Simulation summary

MS2 run on half-Heusler TiPtGe in F-43m finished: hole mass (harmonic mean over directions) = 0.646 m_e
DFT-PBEsol run on Co3Ru2Mn in C2/m, no. 12 (remark: doubtful) finished: volume = 11.3 Å³/atom
PET-OMAD-S (machine-learned potential) run on InTlCs2Cl6 in P4/mmm, no. 123 finished: bulk modulus = 23 GPa
RPA@r2SCAN run on Ru2BiScO6 in C2/m, no. 12 finished: formation energy = -1.28 eV/atom
DD-r2SCANH run on beta-InSe in P63/mmc, -2% uniaxial strain along [0001] finished: theoretical band gap = 1.37 eV [lab value: unstrained InSe (P63/mmc): band gap = 1.34 eV (single crystal, 17 K, optical absorption edge)]
hybrid DFT (HSE06) run on AgBaPO4 in P-42c, no. 112 finished: onset of strong absorption (10 per μm) = 7.015 eV, reflectance at 589 nm = 5.502 %, refractive index at 589 nm = 1.613, extinction coefficient at 589 nm = 0.000, refractive index at 193 nm = 1.768, extinction coefficient at 193 nm = 0.104
hybrid DFT (HSE06) run on TaMoN2 in Pmma finished: formation energy = -0.68 eV/atom
DFT-PBEsol run on CaCdZnSe3 in Imm2 finished: density = 4.494 g/cm³, mean distance to the nearest neighbour = 2.584 Å, lattice constant a = 4.234 Å, lattice constant b = 4.255 Å, lattice constant c = 18.66 Å, mean distance from the Ca site to its 4 nearest neighbours = 2.789 Å
PBEsol+DMFT run on L10 FeNi, under +4.5% shear between [001] and [110] finished: largest lasting moment of a d shell in the paramagnet = 2.076 μB, largest instantaneous moment of a d shell = 2.499 μB
DFT (LDA) run on Rh2Sr2GeSi in P4mm, no. 99, (001) biaxial strain, ε∥ = -3%, ε⊥ = 0 finished: density of states within about 0.2 eV of the Fermi level = 0.510 states/eV per atom
DFT (LDA) run on rutile TiO2 in P42/mnm (remark: doubtful: it includes the strain energy of another functional's geometry) finished: energy relative to the Pbcn structure = 9.43 meV/atom
DFT (r2SCAN) run on Ti3WO8 in Immm finished: volume = 10.7 Å³/atom
DFT (r2SCAN) run on TiNb3Ga4 in Pmm2 finished: density = 7.670 g/cm³, mean distance to the nearest neighbour = 2.542 Å, lattice constant a = 3.529 Å, lattice constant b = 3.746 Å, lattice constant c = 9.917 Å, mean distance from the Ga site to its 2 nearest neighbours = 2.448 Å
DFT (r2SCAN) run on Heusler AlCo2Nb, at 4 GPa finished: magnetic moment = 0.50 μB/atom [lab value: AlCo2Nb (Fm-3m) at ambient pressure: saturation moment per atom = 0.338 μB (at 4.2 or 5 K)]
DFT-PBEsol run on AuEu2Ge in Fm-3m, no. 225, under +1.5% shear between [001] and [110] finished: mean distance to the nearest neighbour = 3.133 Å, shortest distance from Eu to its first shell of neighbours = 3.133 Å, longest distance from Eu to its first shell of neighbours = 3.178 Å
WC run on Bi2K2RbCs3 in P3m1, no. 156 finished: density of states within about 0.2 eV of the Fermi level = 0.676 states/eV per atom
vdW-DF2 run on CoTeBr in P3m1 finished: volume = 26.5 Å³/atom
MACE-MPA-0 (machine-learned potential) run on AlCoRhMn in P-42m, no. 111 finished: bulk modulus = 185 GPa
DFT-PBEsol run on L11 PtCu in R-3m finished: density of states within about 0.2 eV of the Fermi level = 0.423 states/eV per atom, mean Fermi velocity = 7.411 10⁵ m/s
DFT (r2SCAN) run on Tl6Co5Mn in Cmmm, no. 65, (001) plane strained biaxially by -1% finished: theoretical band gap = 0.00 eV
DFT-PBEsol run on VLi3S3Te in R3m, no. 160 finished: elastic constant C13 = 9.17 GPa, elastic constant C33 = 12.53 GPa, elastic constant C44 = 8.75 GPa, Poisson's ratio (Hill average) = 0.314, longitudinal speed of sound in a polycrystal = 2.795 km/s, transverse speed of sound in a polycrystal = 1.454 km/s
DFT (r2SCAN) run on BaAlBO3F2 in P63/m, at 8 GPa finished: volume = 11.1 Å³/atom [lab value: BaAlBO3F2 (P63/m) at ambient pressure: volume = 12.12 Å³/atom (diffraction)]
DFT (r2SCAN) run on Ge5SSe3Te in R3m, no. 160, R3m-ordered, unlike-pair fraction 29% finished: volume = 23.9 Å³/atom
PET-OMAD-S (machine-learned potential) run on TaTcIrAl in P42/mmc finished: lowest optical phonon at the zone centre (negative if imaginary) = 104.6 cm⁻¹